r²SCAN predicts that post-perovskite MgGeO3 (space group Cmcm) has an atomic volume of 9.1 Å^3/atom. In the lab, MgGeO3 (C2/c) shows a volume of 10.88 Å³/atom (293 K, diffraction).